First-principles data

With r²SCAN+D3(BJ), we obtain for Bi2Te3-type In2Te3 (remark: doubtful: it includes the strain energy of another functional's geometry) an energy of formation of -0.36 eV/atom. When In2Te3 (F-43m) is measured, the formation enthalpy is -47.4 kcal/mol, or -0.411 eV/atom (298 K, combustion calorimetry).

With DFT-PBE, we obtain for the (010) surface plane of Mg3Zn3SSe5 (Cm) (18.5 Å film) a surface energy of 0.35 J/m2.

With DFT-PBEsol, we obtain for a neutral vacancy on the indium sublattice (V(In)) (site 2 of 2) in Cu4In3GaO8 (P-3m1) (48-atom cell) a net spin moment of the cell of 3 μB and a largest spin moment on one atom of 0.231 μB.

Calculations on a neutral vanadium-on-tantalum antisite defect in Ta2VC3 (P-3m1) (24-atom cell) with DFT-r2SCAN yield a mean outward shift of the defect site's first shell of neighbours of -0.032 Å and a largest shift of a host atom of 0.138 Å.

Calculations on WN2 (P6_3/mmc) with PET-OMat-S (machine-learned potential) yield an energy of formation of -0.33 eV/atom.

Calculations on the (110) surface of InGa2P3 (Cmc21) (3.9 Å film) with HSE06@PBE yield a theoretical band gap of 2.94 eV.

Calculations on a neutral chlorine-on-tin antisite defect (Cl(Sn)) in a sheet of CdSnCl6 (32-atom cell, from the pure elements) with PET-OMat-S+D3(BJ) (machine-learned potential) yield a defect formation energy of 7.17 eV.

With LAK, we obtain for Pb3Sn2Se2S3 (C2/m) (remark: doubtful: it includes the strain energy of another functional's geometry) an energy of mixing from Pb3Sn2S5 and Pb3Sn2Se5 in the C2/m structure of 5.304 meV/atom.

With SevenNet-l3i5+D3(BJ) (machine-learned potential), we obtain for a neutral antimony-on-tellurium antisite defect (Sb(Te)) in LiSbTe2 (P-3m1) (36-atom cell, from the pure elements) a defect formation energy of 0.78 eV.

Calculations on the (111) surface plane of diamond cubic Si (Fd-3m) (9.4 Å film, hydrogen-capped) with DFT-HSE06 yield an ionization energy of 5.19 eV.

Calculations on PbFCl (P6_3/mmc) with revTPSS yield a theoretical widest gap near the Fermi level of 3.600 eV and a theoretical gap between filled and empty levels of 3.600 eV. When PbFCl (P4/nmm) is measured, the band gap is 5.2 eV (single crystal, reflection spectroscopy).

Calculations on a neutral vacancy on the carbon sublattice (V(C)) in α-Ta2C (under -1.5% of biaxial strain in the (0001) plane, 27-atom cell) with DFT-r2SCAN yield a density of states within about 0.4 eV of the Fermi level of 0.341 states/eV per atom.

Calculations on the neutral hydrogen self-interstitial (H(i)) in HInO2 (Pmn2_1) (32-atom cell, from the pure elements) with vdW-DF2 (remark: doubtful: it includes the strain energy of another functional's geometry) yield a defect formation energy of 1.57 eV.

With DFT-PBE, we obtain for the (010) surface of KLiAu2S2 (Amm2) (11.7 Å film) (remark: doubtful: the cells may differ in a second way, such as a distortion that only some of them made, so their differences needn't come from the stated change) a mean distance to the nearest neighbour of 2.481 Å, a distance between the film's outermost nuclei of 9.481 Å and a shortest distance between two atoms of 2.324 Å.

Calculations on HfZrN2 (P-6m2) with optB88-vdW yield a density of states within about 0.4 eV of the Fermi level of 0.258 states/eV per atom.

With DFT-r2SCAN, we obtain for germanium substituting for aluminum (Ge(Al)) (site 3 of 3) in Mg2GaAl3O8 (P1) (1 in 6) (remark: doubtful: the moment doesn't fit the electron count, so bands are partly filled on this k-mesh) a net spin moment of the cell of 0.875 μB and a largest spin moment on one atom of 0.302 μB.

With DFT-PBEsol, we obtain for ZnWO4 (P2/c) a lattice constant a of 4.671 Å, a lattice constant b of 5.718 Å, a lattice constant c of 4.927 Å, a density of 7.905 g/cm³, a mean distance to the nearest neighbour of 1.881 Å and a β of the conventional cell of 90.61 °. In experiments on it, a = 4.698, b = 5.722, c = 4.928 Å (powder XRD, on the paper's own axes) and the density is 7.872 g/cm³ (sanmartinite (wolframite type), 298 K, X-ray density, X-ray diffraction).

With DFT-PBEsol, we obtain for a (001) thin film of ThSb (about 13 Å thick) a work function of 3.66 eV.

Calculations on the (11-20) surface plane of CdHgTe2 (R3m) (4.6 Å film) with DFT-PBEsol yield a mean distance to the nearest neighbour of 2.743 Å, a distance between the film's outermost nuclei of 2.838 Å and a shortest distance between two atoms of 2.741 Å.

Calculations on SrAl2Si2 (P-3m1) with DFT-PBE yield a density of states within about 0.2 eV of the Fermi level of 0.130 states/eV per atom.

With PET-OMat-S+D3(BJ) (machine-learned potential), we obtain for Cd4SeTe3 (Cm) an energy of formation of -0.39 eV/atom.

With DFT-r2SCAN, we obtain for the (11-20) surface of In4AlP3Sb2 (R3m) (6.4 Å film) (remark: doubtful: it includes the strain energy of another functional's geometry) a surface energy of 0.61 J/m2.

Calculations on an ultrathin sheet of orthorhombic GeS (1 layer) with rev-vdW-DF2 yield an electron affinity of 3.52 eV. When GeS (Pnma) is measured, the electron affinity is 4.11 eV (photoemission ionisation energy minus band gap).

With DFT-PBEsol, we obtain for CuZnO2 (P3m1) an elastic constant C13 of 113.1 GPa, an elastic constant C33 of 218.9 GPa and an elastic constant C44 of 23.64 GPa.

With DFT-PBE, we obtain for the (001) surface plane of CoFe (Imma) (4.0 Å film) a work function of 4.58 eV.

Calculations on a neutral vacancy on the gadolinium sublattice (V(Gd)) in GdS (Fm-3m) (32-atom cell) with DFT-PBEsol (remark: not the ground state) yield a mean outward shift of the defect site's first shell of neighbours of -0.011 Å and a largest shift of a host atom of 0.011 Å.

With WC, we obtain for the (010) surface of In2GaP3 (Imm2) (6.1 Å film) a theoretical band gap of 0.66 eV.

With PBE0@PBE, we obtain for the (110) surface plane of zinc-blende GaN (9.5 Å film) a theoretical smallest direct gap of 3.493 eV. In experiments on bulk GaN (zincblende, F-43m), the band gap is 3.3 eV (0 K, direct).

Calculations on Hg2SSe (P3m1) with DFT-PBEsol yield a volume of 27.2 Å³/atom.

Calculations on the (111) surface plane of L12 Zr3Al (10.1 Å film) with DFT (LDA) (remark: doubtful: it includes the strain energy of another functional's geometry) yield a surface energy of 1.91 J/m2.

Calculations on the (110) surface plane of GdScSi2 (Amm2) (8.4 Å film) with DFT-PBE yield a theoretical band gap of 0.00 eV.

Calculations on an ultrathin sheet of In2SbBi (P4mm) (1 layer) with vdW-DF-cx yield a cleavage energy of 0.76 J/m2.